With BEEF-vdW, we obtain for Ca2ZnO3 (Immm, orthorhombic) an electron effective mass m* of 0.41 m₀.
With HSE06 hybrid DFT, we obtain for SrNi (P63/mmc, hexagonal) (in the unit cell of BaNi) a calculated bandgap energy of 0.0 eV.
With HSE06 hybrid DFT, we obtain for In3RhGa2 (Immm, orthorhombic) (in the unit cell of Mg3RhGa2) (remark: doubtful: it relaxed to a cell whose proportions differ from the given one's by over 8%; without LO-TO splitting) a highest-frequency Γ mode without LO–TO splitting of 228 cm^-1.
Calculations on RbAsH2 (Imm2, orthorhombic) with DFT-LDA yield a calculated bandgap energy of 1.3 eV.
Calculations on Nb3CuAu2Zn6 (Cmmm, orthorhombic) with DFT-LDA (remark: doubtful: it includes the strain energy of another functional's geometry) yield a ΔH_mix relative to NbCuZn2 (P4/mmm) and NbAuZn2 (P4/mmm) of -4.998 meV per atom.
When unstrained V2O3 (R-3c) is measured, the ordered moment is 1.2 μB (for V). Calculations on corundum-type vanadium trioxide (R-3c, rhombohedral) (ε_biax = -3.6% in the (10-10) plane, all other strains zero) with r2SCAN meta-GGA yield a density of states within about 0.2 eV of the Fermi energy of 0.412 states/eV per atom, a spin polarization P close to the Fermi level of 99.76 %, a highest spin moment of any atom of 1.606 μ_B, an energy relative to the unstrained structure of 40.90 meV per atom and an average of the two in-plane principal stresses (tension taken as positive) of -20.39 GPa.
With rVV10, we obtain for Ti2Mo2S5Te3 (P3m1) (+1.5% uniaxial strain along [1-100]) (remark: without LO-TO splitting) a highest-frequency Γ mode without LO–TO splitting of 402 cm^-1.
With mBEEF, we obtain for Cd3SnS4 (I-42m, tetragonal) a cell volume per atom of 28 Å³/atom.
Calculations on Co7Cu (Fm-3m, cubic) with r2SCAN+rVV10 (remark: doubtful) yield a density of states within about 0.2 eV of the Fermi energy of 0.880 states/eV per atom.
Calculations on Ta3Mo2Co (P4/mmm, tetragonal) with mBEEF yield a density of states within about 0.2 eV of the Fermi energy of 0.744 states/eV per atom.
Calculations on PbHg2MgTe2S2 (C2, monoclinic) with PET-MAD-S 1.6 (machine-learned potential) yield a ΔE_f of -0.5 eV per atom.
Calculations on CdIn2PbAs4 (I-42m, tetragonal) with HISS+SOC yield a cell volume per atom of 28 Å³/atom.
Calculations on Ir2ZnZr (I4/mmm, tetragonal) with r2SCAN meta-GGA yield a density of states within about 0.4 eV of the Fermi energy of 0.204 states/eV per atom and a maximum phonon frequency at Γ (simulation cell) of 242.6 cm^-1.
Calculations on MgCd4Te2S3 (Cm, monoclinic) with PET-OMat-S (machine-learned potential) yield a cell volume per atom of 29 Å³/atom.
With PBEsol0+SOC, we obtain for In3Ga2P3Sb2 (R3m, rhombohedral) (uniaxial strain ∥ [1-100]: +3%, transverse dimensions constant) an energy relative to the unstrained structure of 8.526 meV per atom and a uniaxial stress (tension positive) of 3.087 GPa.
Calculations on Sr2PdPtSn6 (Amm2, orthorhombic) with PET-OMAD-S (machine-learned potential) yield a lowest zone-centre optic mode frequency (negative when imaginary) of 34.85 cm^-1.
Calculations on Mg3CaO4 (Cmmm, orthorhombic) with PBEsol on HSE06 bands with spin–orbit coupling yield a directionally averaged electron mobility at room temperature of 180.3 cm² V⁻¹ s⁻¹.
With DFT (PBEsol), we obtain for AlB3N2As2 (Cmm2, orthorhombic) a ΔE_f of -0.1 eV per atom.
Calculations on Zr2N (P42/mnm, tetragonal) with HSE06 hybrid DFT yield a density of states within about 0.2 eV of the Fermi energy of 0.357 states/eV per atom.
With MS-PBEl, we obtain for ZrSiC2 (P63mc, hexagonal) an electron effective mass m* of 0.25 m₀.
Calculations on Sc2InAlGaN5 (Cm, monoclinic) with r2SCAN+D3(BJ)-ATM (remark: doubtful: it includes the strain energy of another functional's geometry) yield a ΔE_f of -1.1 eV per atom.
Experiment gives unstrained CaWO4 (I41/a) a volume of 13.03 Å³/atom (diffraction). With PET-MAD-S 1.6 (machine-learned potential), we obtain for scheelite calcium wolframate (+1.5% equibiaxial strain in (001)) a cell volume per atom of 13 Å³/atom.
With DFT (PBEsol), we obtain for tantalum(V) oxide (Ta2O5) (C2/m, monoclinic) (-1% equibiaxial strain in (100)) an energy relative to the unstrained structure of 1.509 meV per atom and an average of the two in-plane principal stresses (tension taken as positive) of -1.357 GPa.
Calculations on Hg3Zn4Se7 (I-4m2, tetragonal) with r2SCAN meta-GGA yield a lowest zone-centre optic mode frequency (negative when imaginary) of 19.98 cm^-1, a mean phonon thermal conductivity κ_ph at a temperature of 300 K of 1.690 W/m·K, a basal-plane (⊥ c) lattice thermal conductivity at room temperature of 2.065 W/m·K and a mean phonon thermal conductivity κ_ph at room temperature, excluding phonon-isotope scattering of 1.708 W/m·K.